Calculated properties

crystal  space group  case  theory  remark  result  measured
shandite Co3Sn2S2  -  -  BEEF-vdW  -  total magnetic moment per atom 0.1 μ_B/atom  saturation moment per atom = 0.12 μB (shandite, single crystal, 5 K, VSM hysteresis loop with fit)
Eu3Sb4S9  Pnma  -  HSE06+D3  -  lattice parameter along the a axis 16.222 Å; unit cell dimension b 3.890 Å; lattice parameter c 23.365 Å  a = 16.495, b = 4.031, c = 23.843 Å (diffraction, on the paper's own axes)
ErPdBi  F-43m  -  vdW-DF-cx  -  lattice parameter along the a axis 6.597 Å  a = 6.595 Å (300 K, powder X-ray diffraction)
full-Heusler Co2FeGe  -  -  r2SCAN meta-GGA  -  E_coh 4.69 eV atom⁻¹  -
chalcopyrite copper gallium diselenide  I-42d  -  r²SCANh  -  calculated minimum vertical gap between the valence and conduction bands 1.27 eV  band gap = 1.68 eV (chalcopyrite)
rhodochrosite (manganese carbonate)  R-3c  -  vdW-DF-cx  -  lattice parameter along the a axis 4.767 Å; lattice parameter c 15.417 Å  a = 4.777, c = 15.664 Å (calcite type (rhodochrosite), 299 K, X-ray diffraction)
Ag  Fm-3m  -  vdW-DF2  -  vL 3.05 km s⁻¹; S-wave velocity VS 1.32 km s⁻¹; Debye temp. 161 K  longitudinal speed of sound = 3700 m/s (298 K, approximate typical value), transverse speed of sound = 1.59 km/s (293 K, isotropic solid), Debye temperature = 220 K (fcc)
scheelite calcium tungstate  -  -  r²SCAN+rVV10  -  mean atomic volume 13 Å3/atom  volume = 13.04 Å³/atom (298 K, diffraction)
CuN3  I41/a  on the r2SCAN structure  an optimally tuned hybrid with spin-orbit coupling  -  calculated minimum vertical gap between the valence and conduction bands 2.96 eV  band gap = 4.17 eV
zero-dimensional perovskite Cs4PbBr6  R-3c  on the r2SCAN+rVV10 structure  DD-r²SCANH with spin-orbit coupling  -  calculated minimum vertical gap between the valence and conduction bands 5.35 eV  optical gap = 3.9 eV (Pb2+ A-band transition energy)
cubic Laves phase YIr2  -  -  DFT-LDA  -  formation energy per atom -0.8 eV atom⁻¹  formation enthalpy = -178.2 kJ/mol, or -0.6156 eV/atom (powder, direct synthesis calorimetry at 1473 K)
gamma'-molybdenum monocarbide  P63/mmc  -  DFT (PBEsol)  -  single-crystal elastic constant C33 500 GPa; single-crystal elastic constant C44 192 GPa; single-crystal elastic constant C66 180 GPa  -
K3Ta2AsSe11  Cc  -  optB88-vdW  -  calculated band-gap energy 1.1 eV  -
La10OSe14  I41/acd  -  DFT-LDA  -  calculated minimum vertical gap between the valence and conduction bands 1.43 eV  -
MnI2  P-3m1  -  DFT (PBE)  -  mean atomic volume 39 Å3/atom  -
hexagonal BaMnO3 (barium manganite)  P63mc  -  BLYP  the highest polar mode's  TO(Γ) frequency 632 cm⁻¹  -